Within optB86b-vdW, TiTe3 (P21/m) is found to have a D_calc of 6.66 g/cc, a formation energy with respect to competing phases of 24 meV/atom and a density of states at the Fermi level of 0.39 per eV per atom.
Within HSE06, Ag₂B₂Se₃S (C2, monoclinic) is found to have a calculated min. direct gap of 2.63 eV, a D_calc of 5.75 g/cc and a formation energy with respect to competing phases of 65 meV/atom.
ReO3-type scandium(III) fluoride was studied in r2SCAN, where its calculated min. direct gap equals 7.50 eV.
SnAu₂SrS₄ (I222, orthorhombic) was studied in derived from the RPA on formation and cohesion (on r2SCAN's orbitals), where its RPA-calculated energy of formation per atom of sulfur equals -1.59 eV.
Experimentally, Cu2O (Pn-3m) has a volume of 12.97 Å³/atom (diffraction). Cu2O (Pn-3m) was studied in r2SCAN, where its volume equals 13 Å³/atom.
As measured, ThN (Fm-3m) has a density of 11.9 g/cm³ and a cohesive energy of 1426 kJ/mol, or 7.39 eV per atom (heats of formation). rock-salt thorium nitride was studied in r2SCAN, where its D_calc equals 11.83 g/cc, its formation energy with respect to competing phases equals -94 meV/atom, its cohesive energy equals 7.09 eV per atom and its density of states at the Fermi level equals 0.51 per eV per atom.
Pt₆Sc₂B (R3̄m, rhombohedral) was studied in r2SCAN, where its D_calc equals 15.40 g/cc, its formation energy with respect to competing phases equals 34 meV/atom, its cohesive energy equals 6.39 eV per atom and its density of states at the Fermi level equals 0.33 per eV per atom.
P₄O₇Se (P1̄, triclinic) was studied in HSE06+D3, where its net magnetic moment μ equals 0.0 μB per atom.
Within r2SCAN, the (111) surface of GaNi₆La₁₂ (Im3̄, cubic) (no spin) is found to have a surface energy σ of 0.8 J/m².
The (112) surface of ZnPdGd (Pnma, orthorhombic) was studied in r2SCAN, where its workfunction equals 3.6 eV.
Within r2SCAN+rVV10, the (010) surface of Bi₄Hg₃Sb₂ (P1̄, triclinic) (remark: perhaps lowered by a distortion) is found to have a surface energy σ of 0.4 J/m².
Within r2SCAN, low-temperature Al₁₁Mn₄ is found to have a shear modulus of elasticity of 79 GPa and a tensile modulus of 184 GPa.
Within r2SCAN+rVV10, Pb₂SeS (R3̄m, rhombohedral) is found to have a volume of 28 Å³/atom.
Within r2SCAN, anti-Ruddlesden–Popper Ca₄As₂O (I4/mmm, tetragonal) is found to have a D_calc of 3.42 g/cc, a formation energy with respect to competing phases of -51 meV/atom and a cohesive energy of 4.37 eV per atom.
Within r2SCAN, four-layer hexagonal barium ruthenium trioxide is found to have a bulk modulus B of 110 GPa.
Within r2SCAN, In₈PtLi₂ (P4/mmm, tetragonal) is found to have a shear modulus of elasticity of 17 GPa and a tensile modulus of 47 GPa.